First-principles data

Q: What does GW (G0W0@LDA) give for aluminum nitride?
A: The computed smallest direct gap is 5.643 eV.
Measurements on it find a band gap of 6.05 eV (2H, direct).

Task: estimate the GW (G0W0@PBE) result for ordered Ge0.25Si0.75O2 (C2/m, No. 12) ((010)-plane biaxial strain: +2.25%).
Answer: computed smallest direct gap 5.862 eV

Task: estimate the r2SCAN+D3(BJ) result for ordered W0.25Mo0.75S2 (Pmm2, No. 25).
Answer: computed smallest direct gap 1.652 eV

Task: estimate the HSE06@PBE result for LiLu4AlS8 (F-43m, No. 216).
Answer: computed smallest direct gap 2.210 eV

Task: estimate the GFN1-xTB (tight binding) result for 6H-SiC (P63mc) (started as P63mc (form 2)).
Answer: computed smallest direct gap 2.961 eV
Experimentally, SiC (cubic, F-43m) has a smallest direct gap of 6.0 eV (300 K).

Q: What does GGA-PBEsol give for ordered Ge0.5Si0.5O2 (Cmmm, No. 65) (+1.5% uniaxial strain parallel to [100])?
A: The computed smallest direct gap is 2.593 eV.

Task: estimate the LAK result for ordered W0.5Mo0.5S2 (R3m, No. 160).
Answer: computed smallest direct gap 1.682 eV
Experiment gives W0.5Mo0.5S2 (alloy, P63/mmc) a smallest direct gap of 1.85 eV (photoluminescence).

Task: estimate the HSE06@PBE result for Al6Sb5As (Pm) (-1.5% uniaxial strain along [100]).
Answer: computed smallest direct gap 1.248 eV

Q: What does HSE give for an isolated sheet of In2Ga2SSe3?
A: The computed smallest direct gap is 2.475 eV.

Task: estimate the HSE06@PBE result for sodium niobium oxide (R3m, No. 160).
Answer: computed smallest direct gap 5.316 eV
When NaNbO3 (Pbcm) is measured, the smallest direct gap is 4.45 eV (295 K, spectroscopic ellipsometry).

Task: estimate the GGA-PBEsol result for Hf3Si3N8 (R3, No. 146) (under +2.25% shear between [0001] and [1-100]) (remark: doubtful: the k-points may have missed a band edge, or a crossing of bands).
Answer: computed smallest direct gap 2.720 eV

Task: estimate the PBE0 result for ordered HgSe0.4Te0.6 (I-4m2, No. 119).
Answer: computed smallest direct gap 0.436 eV

Task: estimate the vdW-DF-cx+U result for ordered Mg0.5Zn0.5O (Cmmm, No. 65) ((001)-plane biaxial strain: -0.8%).
Answer: computed smallest direct gap 2.406 eV
When Mg0.5Zn0.5O (alloy, P63mc) is measured, the band gap is 4.5 eV (film).

Q: What does HSE06@PBE give for lead metagermanate (R32, No. 155)?
A: The computed smallest direct gap is 2.022 eV.

Task: estimate the HSE06@PBE result for PbSi4C7 (P-6) (+1.5% uniaxial strain along [1-100], other dimensions held).
Answer: computed smallest direct gap 0.681 eV

Q: What does B3LYP give for GeSiP2O (Cc, No. 9)?
A: The computed smallest direct gap is 2.568 eV.

Q: What does GW (G0W0@PBE) give for Cu2O (Pn-3m)?
A: The computed smallest direct gap is 1.237 eV.
As measured, it has a band gap of 2.1 eV (direct).

Q: What does r²SCAN give for silver cobalt oxide (R-3m, No. 166)?
A: The computed smallest direct gap is 1.314 eV.

Task: estimate the revTPSS result for β-germanium(IV) nitride ((0001)-plane biaxial strain: -1.5%).
Answer: computed smallest direct gap 2.100 eV

Q: What does LDA give for 2H-tungsten diselenide ((0001)-plane biaxial strain: +1.5%)?
A: The computed smallest direct gap is 1.367 eV.
Experimentally, WSe2 (P63/mmc) has a smallest direct gap of 1.69 eV (as the energy of the A exciton, extrapolated to 0 K, by reflectance contrast spectroscopy, on a flake 20 nm thick).

Q: What does HSE give for tetragonal PdO (P42/mmc)?
A: The computed smallest direct gap is 0.886 eV.
Experimentally, it has a band gap of 1.0 eV.

Q: What does mBJ give for HfPtS4 (P2/m, No. 10) ((100)-plane biaxial strain: +2%)?
A: The computed smallest direct gap is 1.465 eV.

Q: What does HSE06@PBE give for Sr4Cl5F3 (P-43m, No. 215) (at the lattice parameters of Ca4Cl5F3)?
A: The computed smallest direct gap is 6.931 eV.

Task: estimate the WC result for Li2HgI4 (I-4, No. 82).
Answer: computed smallest direct gap 2.025 eV